Calculated properties

compound & symmetry & system & method & result & lab value \\
\hline
Sc2Zr2Co2In5 & P2/m & - & DFT-r2SCAN & bulk modulus B_0 86 GPa & - \\
Ag2F5 & P-1 & - & DFT-r2SCAN & net magnetic moment μ 0.00 μ_B/atom & - \\
LiAsTeO6 & R3 & - & DFT-r2SCAN & shear modulus of elasticity 133 GPa; modulus of elasticity 309 GPa & - \\
CuAuSn & I4/mmm & (114) facet & r2SCAN+rVV10 & surface energy σ 1.12 J m⁻² & - \\
MgV2O5 & Cmcm & u: 8.9, double counting: following, bands: pbesol, kelvin: 600 & PBEsol+DMFT at 600 K with U = 8.9 eV, paramagnetic & PM-state E_gap (DMFT) 1.11 eV; largest long-time local moment (z component, paramagnetic DMFT) 1.02 μB; largest DMFT instantaneous on-site magnetic moment (z component) 1.58 μB & - \\
LiGaO2 (lithium gallate) & Pna21 & - & G0W0 from r2SCAN & lowest direct r2SCAN+G0W0 bandgap 6.20 eV; direct QP gap minus fundamental QP gap (G_0W_0 from r2SCAN) 0.00 eV & band gap = 5.6 eV (powder, optical band gap) \\
GdBiO3 & Pnma & U: 5, valence: 3 & r2SCAN+U, with Gd³⁺ and U = 5 eV & r2SCAN+U energy of the highest occupied 4f state -5.6 eV; lowest-lying empty 4f level position calculated with r2SCAN + Hubbard U 6.3 eV & - \\
CuCd2InSe4 & I-42m & - & DFT-r2SCAN & shear modulus of elasticity 19 GPa; modulus of elasticity 50 GPa & - \\
MgPdBe4 & F-43m & - & DFT-r2SCAN & density 4.48 g/cm3; energy above the lowest-energy combination of other phases -17 meV/atom; cohesive energy of the solid 3.83 eV per atom; DOS at E_F 0.11 per eV per atom & - \\
Gd3YO6 & R-3 & - & DFT-HSE06 & net magnetic moment μ 0.00 μ_B/atom & - \\
Bi6IO12 & R-3 & - & DFT-r2SCAN & bulk modulus B_0 70 GPa & - \\
Nb2Cr2C3 & C2/m & - & isotropic Eliashberg theory in PBEsol & isotropic Migdal–Eliashberg critical temperature 0.8 K & - \\
CdPtSeO6 & P-31c & - & r2SCAN+rVV10 & volume 11.6 Å^3/atom & - \\
BaMg2RhH8 & P-3m1 & - & DFT-r2SCAN & mass loss as H2 in the first decomposition step 0.11 % & - \\
Co3Ga2 & P4/mmm & (103) facet & DFT-r2SCAN & surface energy σ 1.93 J m⁻² & - \\
ErPSe4 & I41/acd & - & DFT-r2SCAN & bulk modulus B_0 41 GPa & - \\
Sc3ZnC & Imma & - & DFT-r2SCAN & ΔH_f -0.53 eV per atom & - \\
Ca2PbO4 (calcium plumbate) & Pbam & (011) facet & r2SCAN+rVV10 & surface energy σ 1.42 J m⁻² & - \\
CaMnGeO4 & Pnma & - & r2SCAN+U & largest atomic magnetic moment 4.28 μB; μ_0M 0.00 T; min(E_non-FM) − E_FM -4 meV per magnetic atom & - \\
Cs2RbAu3As2 & R-3m & - & r2SCAN+rVV10 & net magnetic moment μ 0.00 μ_B/atom & - \\
Li2CuW2O8 & P-1 & - & r2SCAN+U & largest atomic magnetic moment 0.73 μB; μ_0M 0.00 T; min(E_non-FM) − E_FM -1 meV per magnetic atom & ordered moment = 0.65 μB (for Cu, 1.5 K, neutron powder diffraction) \\
Li4Mn3O8 & R-3m & - & r2SCAN+U & shear modulus of elasticity 61 GPa; modulus of elasticity 155 GPa & - \\
La2SnTe & C2/c & - & DFT-r2SCAN & volume 35.5 Å^3/atom & - \\
Y2VO5 & Pnma & - & DFT-HSE06 & volume 13.2 Å^3/atom & - \\